Simulation summary

PBEsol+U predicts that LiNbO3-type zinc tin trioxide has a calculated energy band gap of 1.57 eV. In the lab, it shows a band gap of 3.4 eV. LDA predicts that monoclinic scandium(III) phosphate (P2$_1$/c, monoclinic) has a calculated energy band gap of 3.12 eV. Measurements on ScPO4 (I41/amd) find an optical gap of 7.0 eV (single crystal, excitonic). HSE06 gives chalcopyrite BCuSe$_2$ (+1.5% (001) biaxial strain, out-of-plane dimension fixed) a calculated energy band gap of 2.43 eV. HSE06 predicts that CsK2Br3 (Immm) has a calculated energy band gap of 5.44 eV.